First-principles data

crystal  space group  functional  remark  ΔEf [eV/atom]  experimental value
Cs2RbKH4  P4/mmm, No. 123  DFT (PBEsol)  -  -0.18  -
Li2Bi2O2SSe  P4mm, No. 99  DFT (PBEsol)  doubtful: it includes the strain energy of another functional's geometry  -1.12  -
BeZnSe2  Pmc2_1, No. 26  r2SCAN meta-GGA  -  -0.87  -
KYSe2  P-3m1, No. 164  DFT (PBEsol)  -  -1.74  -
ZnPb4SSe4  Imm2, No. 44  PET-MAD-S 1.6 (machine-learned potential)  -  -0.61  -
LaSc2NC2  P-3m1, No. 164  r2SCAN meta-GGA  -  -0.55  -
Si3GeSn2  P3m1, No. 156  PET-OMat-S (machine-learned potential)  -  0.13  -
IrAl  P4/mmm, No. 123  PET-OMat-S (machine-learned potential)  -  -0.95  IrAl (Pm-3m): formation enthalpy = -185.5 kJ/mol (powder, direct synthesis calorimetry)
Ra2YSbO6  Fm-3m, No. 225  DFT (PBEsol)  -  -2.70  -
Cu2InGaSe2Te2  C2, No. 5  PET-OMat-S (machine-learned potential)  -  -0.35  -
KClF6  R-3, No. 148  rMS-RPBEl  doubtful  -0.99  -
LaZrCo2Si2  P-3m1  HSE06 hybrid DFT  -  -0.51  -
La2Sb  P4/nmm, No. 129  HSE06 hybrid DFT  -  -1.04  La2Sb (I4/mmm): formation enthalpy = -293.8 kJ/mol (300 K, direct-reaction isoperibol calorimetry)
YCu3Al2  Cmmm, No. 65  OFR2  -  -0.44  -
Cr3PtN  Pm-3m, No. 221  BEEF-vdW  not the ground state; doubtful  -0.25  -
Na2InScSeS3  Pm, No. 6  AM05  -  -1.34  -
YbMg2Sb2  P-3m1, No. 164  DFT (PBEsol)  -  -0.68  -
Al5P2AsN2  I-4m2  PET-MAD-S 1.6 (machine-learned potential)  -  -0.81  -
MgLaPt2P2  P-3m1, No. 164  DFT-LDA  -  -1.08  -
Rb2NaAgTiSe4  C222, No. 21  rMS-RPBEl  -  -1.07  -
Ti3AuZn2  P4mm  HSE06 hybrid DFT  -  -0.23  -
Ag2SnGeAs2  P1, No. 1  MACE-MPA-0 (machine-learned potential)  -  0.12  -
PdAu3  I4/mmm  SCAN  -  -0.10  PdAu3 (alloy, Fm-3m): formation enthalpy = -32 kJ/mol (298 K, direct reaction calorimetry)
YAlSi  P-62m  HSE06 hybrid DFT  doubtful: it includes the strain energy of another functional's geometry  -0.62  -
Ta2WPtSe8  P3m1, No. 156  DFT-LDA  doubtful: it includes the strain energy of another functional's geometry  -0.52  -
LuGa3Al2  P-3m1, No. 164  MACE-MPA-0 (machine-learned potential)  -  -0.26  -
W4TiN5  P-6m2, No. 187  MACE-MPA-0 (machine-learned potential)  -  -0.53  -
Mg6SeTe5  R3  MACE-MPA-0+D3(BJ) (machine-learned potential)  -  -0.88  -
SrYGa4  F-43m, No. 216  r2SCAN+D3(BJ)  -  -0.52  -
LuAsSSe3  P1, No. 1  AM05  -  -0.61  -
Ti6Zn2C  P-62m, No. 189  r2SCAN meta-GGA  -  -0.28  -
MgNaN  Ama2, No. 40  DFT (PBEsol)  -  0.01  -